Simulation summary

NaGeN [P63mc]
functional: PBE
atomic volume: 14.6 Å³/atom

niningerite (magnesium sulfide)
functional: PBEsol
atomic volume: 17.4 Å³/atom
experiment: volume 17.61 Å³/atom (diffraction)

MnFe4 [I4/mmm, tetragonal], (001) biaxial strain, ε = -1%
functional: PBE
remark: doubtful
atomic volume: 11.2 Å³/atom

ZnSnN2 [P-6m2]
functional: vdW-DF-cx
atomic volume: 14.8 Å³/atom

Sr5Fe2CrO10 [Fmm2, orthorhombic]
functional: PBE+U
atomic volume: 15.0 Å³/atom

C [Fd-3m]
functional: r2SCAN+rVV10
atomic volume: 5.6 Å³/atom
experiment: volume 5.67 Å³/atom (293 K, diffraction)

SnSi3O8 [Pmmm]
functional: r2SCAN
atomic volume: 8.9 Å³/atom

ZrHfO4 [P-4m2, tetragonal], pressure: 9 GPa
functional: PBE
atomic volume: 10.9 Å³/atom

stishovite (silica)
functional: PBEsol
atomic volume: 7.9 Å³/atom
experiment: volume 7.75 Å³/atom (diffraction)

Cs2NiP2O7 [Cc, monoclinic]
functional: PBE+U
atomic volume: 19.7 Å³/atom

Zr3Co2Al [Fd-3m, cubic]
functional: PBE
atomic volume: 17.0 Å³/atom

K3BiO3 [P213, cubic], (111) biaxial strain, ε = -0.75%
functional: PBEsol
atomic volume: 20.6 Å³/atom

SnGe2SiO8 [Pmmm, orthorhombic]
functional: PBE
atomic volume: 10.0 Å³/atom

KNbO2S [P4mm, tetragonal], (001) biaxial strain, ε = +1.5%
functional: MACE-MPA-0 (machine-learned potential)
atomic volume: 19.9 Å³/atom

antimony trisulfide (Sb2S3) [R-3m, rhombohedral], (0001) biaxial strain, ε = -0.5%
functional: PBE+D3(BJ)
atomic volume: 23.5 Å³/atom
experiment: unstrained Sb2S3 (Pnma): volume 24.37 Å³/atom (diffraction)

InBN2 [R-3m]
functional: PET-MAD-S 1.6 (machine-learned potential)
atomic volume: 9.1 Å³/atom

Y2AuAlTe5 [P3m1, trigonal]
functional: rev-vdW-DF2
atomic volume: 29.7 Å³/atom

IrNi7Si8 [Cm]
functional: PBEsol
atomic volume: 12.2 Å³/atom

TaNbC2 [P-6m2, hexagonal]
functional: PBE
atomic volume: 11.2 Å³/atom

Cd2MgPb [P63/mmc, hexagonal]
functional: MACE-MPA-0 (machine-learned potential)
remark: doubtful: it relaxed to a cell whose proportions differ from the given one's by over 8%
atomic volume: 28.1 Å³/atom

GaAl3Sb4 [Amm2]
functional: r2SCAN
atomic volume: 29.4 Å³/atom

PdFe [R-3m, rhombohedral]
functional: SevenNet-l3i5 (machine-learned potential)
remark: not the ground state
atomic volume: 13.7 Å³/atom

BaCuHfO4 [I4mm, tetragonal], pressure: 8 GPa
functional: PBEsol
atomic volume: 12.5 Å³/atom

LaYTa2O8 [P2, monoclinic], -0.5% uniaxial strain parallel to [010]
functional: PBE
atomic volume: 13.3 Å³/atom